Computed values

Within HSE06, tetragonal CdBiO$_2$I (P4mm) is found to have a calculated band gap of 2.59 eV. Measurements on CdBiO2I (alloy, I4/mmm) find a band gap of 2.52 eV (nanostructure, optical absorption edge). rutile TiO2 (P42/mnm) was studied in r²SCAN+rVV10, where its magnetic moment equals 0.00 μB per atom. Within r2SCAN, the (110) surface of MgRhGa2 (Cmcm) is found to have a work function of 3.91 eV. hexagonal GaCo$_3$Ge$_2$ (P6/mmm) was studied in r2SCAN, where its mean energy of a set of vacancies equals 1.72 eV. Within r2SCAN, cubic SnLi$_3$ (1 1 1) (Fm$\bar{3}$m) is found to have a surface energy of 0.62 J/m². triclinic V$_7$Li$_2$Si$_4$S$_{16}$ (P1) was studied in HSE06, where its calculated least direct gap equals 2.65 eV. Within HSE06, monoclinic SrCs$_2$SiO$_4$ (P2$_1$/m) is found to have a calculated band gap of 5.24 eV. Within r2SCAN, tetragonal BeZnMg$_2$Se$_4$ (I$\bar{4}$) is found to have a volume of 22.9 Å³ per atom.